DFT results

| crystal | symmetry | case | theory | remark | result | measured |
|---|---|---|---|---|---|---|
| filled beta-cristobalite-type CsTaN2 | Fd-3m | - | DFT-HSE06 | - | crystallographic density Dx 6.479 g/cm3; ⟨dNN⟩ 2.363 Å; lattice parameter a 8.883 Å; average Ta-site bond length (4 nearest neighbors) 1.923 Å | a = 8.779 Å (293 K, powder X-ray diffraction) |
| rhombohedral Bi3SbTe6 | R-3m | - | r2SCAN+rVV10 | - | cell volume per atom 34.6 Å³ per atom | - |
| tetragonal Y2CuZn4Ga3 | P-4m2 | -2% biaxial strain in the (100) plane | DFT-PBEsol | - | E_strained − E_unstrained 8.285 meV atom⁻¹; half-trace of the in-plane stress tensor (compression negative) -3.848 GPa | - |
| FePt | Pm-3m | - | DFT-r2SCAN | not the ground state | E_f -0.18 eV per atom | FePt (P4/mmm): formation enthalpy -46 kJ/mol (high-temperature direct synthesis calorimetry) |
| hexagonal ScZrN | P-6m2 | - | PET-MAD-S 1.6 (machine-learned potential) | - | isotropic shear modulus μ (Hill approximation) 81.41 GPa; aggregate Young's modulus Y (VRH) 199.8 GPa; C11 289.6 GPa; C12 89.71 GPa; C13 36.97 GPa; C33 215.6 GPa | - |
| hexagonal SrCd3Al2 | P6/mmm | on the lattice of SrAg3Al2 | PBEsol+D3(BJ) | - | DOS within ~0.2 eV of EF 0.282 states/eV per atom | - |
| tetragonal Co2NiGa | P4/mmm | - | DFT-HSE06 | - | theoretical energy band gap 0.00 eV | - |
| Cd3SnSi2O8 | C2/m | - | DFT (LDA) | - | theoretical energy band gap 1.51 eV | - |
| monoclinic ZrTa6C7 | C2/m | +3% biaxial strain in the (001) plane | DFT-r2SCAN | - | lattice parameter a 14.28 Å; b lattice parameter 3.274 Å; cell parameter along the c axis 7.698 Å; crystallographic density Dx 12.61 g/cm3; ⟨dNN⟩ 2.253 Å; d_min(Zr–first shell) 2.316 Å | - |
| NiPtAl12 | P-1 | - | PET-OMat-S (machine-learned potential) | without LO-TO splitting | highest-frequency Γ mode without LO–TO splitting 355 cm⁻¹ | - |
| orthorhombic LaFeSe3 | Pnma | spins alternating (010) planes | DFT-r2SCAN | - | cell volume per atom 23.8 Å³ per atom | - |
| rock-salt yttrium(III) nitride | - | +1.5% uniaxial strain along [001] | DFT-PBEsol | doubtful: the gap is so narrow that the bands may be crossed or inverted | theoretical energy band gap 0.04 eV | unstrained YN (Fm-3m): band gap 1.5 eV |
| triclinic PbTaNbO6 | P-1 | P-1 order with 33% unlike pairs | SevenNet-l3i5 (machine-learned potential) | - | E_f -2.40 eV per atom | - |
| triclinic Fe3AlInSi3 | P-1 | +2% biaxial strain in the (001) plane, other dimensions held | PBEsol0 | doubtful | theoretical Eg (direct) 1.623 eV | - |
| orthorhombic Nb3VO8 | Pmmm | -0.8% uniaxial strain along [100] | DFT-PBEsol | - | magnetic moment per atom 0.18 Bohr magnetons per atom | - |
| Sr4TiRuO8 | Cmmm | - | DFT-HSE06 | - | magnetic moment per atom 0.14 Bohr magnetons per atom | - |